| formula | symmetry | experimental value | theory | result |
|---|---|---|---|---|
| Sr2AuGaO4 | P4/mmm | - | SevenNet-0 (machine-learned potential) | elastic tensor component C44 32.59 GPa |
| Br2Li4Se2Sr | P4/mmm | - | PET-MAD-S 1.6 (machine-learned potential) | elastic tensor component C44 8.81 GPa; VRH Poisson's ratio 0.293; longitudinal acoustic velocity (polycrystalline average) 3.646 km/s; polycrystalline transverse sound velocity 1.974 km/s; θD from elastic constants 222.2 K |
| rock-salt HfN | - | C44 = 150 GPa (295 K, neutron scattering), Poisson's ratio = 0.25 (cubic), Debye temperature = 421 K (B1, calorimetric, computed per mole of metal atoms only, low-temperature specific heat) | r2SCAN+rVV10 | elastic tensor component C44 127.8 GPa; VRH Poisson's ratio 0.259; longitudinal acoustic velocity (polycrystalline average) 6.123 km/s; polycrystalline transverse sound velocity 3.494 km/s; θD from elastic constants 513.3 K |
| Mn6AuZnN2 | P4/mmm | - | SevenNet-0 (machine-learned potential) | elastic tensor component C44 27.90 GPa |